Calculated properties

InGaPAs (P3m1), -2.4% biaxial strain in the (0001) plane | GFN1-xTB (tight binding) | volume per atom 23.6 A^3/atom
SnTi₂Pb₃O₉ (P4/mmm, tetragonal), under 3 GPa | HSEsol | theoretical Eg^dir 2.887 eV
GaIn₃S₆ (R3, rhombohedral) | vdW-DF-cx | E_form -0.68 eV per atom
Li₃OCl (Pm-3m, cubic) | GW (G0W0@PBE) | theoretical energy gap 7.20 eV
Ga₇Ni₈Co₈Zr₆ (Fm-3m, cubic) | PBE | E_form -0.47 eV per atom
AlGa₅P₆ (P3m1, trigonal), +1% isotropic strain within the (0001) plane | LDA | theoretical energy gap 1.02 eV
Sn₈AuAg (C222, orthorhombic) | PBE | D(E) averaged from about 0.2 eV below to about 0.2 eV above EF 0.462 states/eV per atom
YAgCs₂Cl₆ (Fm-3m, cubic) | PBEsol | theoretical Eg^dir 4.050 eV
TaVS5 (Pm) | PBEsol | minimum first-shell coordination distance d_min of S 2.201 Å | longest S bond length in the first coordination shell 2.380 Å
AlGaIn₆N₈ (Pm, monoclinic) | PET-OMAD-S (machine-learned potential) | E_form -0.21 eV per atom
WP (P-6m2, hexagonal) | PBE | Debye temperature from elastic constants 466.1 K [measured: WP (Pnma): Debye temperature = 472 K (single crystal, calorimetric, low-temperature specific heat)]
TiZrPbCaO₆ (Pmm2, orthorhombic) | MACE-MPA-0 (machine-learned potential) (remark: doubtful: it relaxed to a cell whose proportions differ from the given one's by over 8%) | lowest optical-branch frequency at the BZ center (negative for an imaginary mode) 55.38 cm⁻¹
LuLaO₃ (P3m1, trigonal) | PBE | low-frequency dielectric constant 23.5 [measured: LuLaO3 (perovskite, Pnma): static permittivity = 22 (single crystal)]
VTiO₃ (R3c, rhombohedral), under 5 GPa | PBEsol (remark: doubtful) | maximum atom-resolved spin moment 0.974 μB
Bi2MnAlO6 (P4/mmm), at 8 GPa | r2SCAN | net spin moment 0.37 μ_B/atom
InSb3Te6 (R3m) | r2SCAN+rVV10 (remark: doubtful) | D(E) averaged from about 0.2 eV below to about 0.2 eV above EF 0.058 states/eV per atom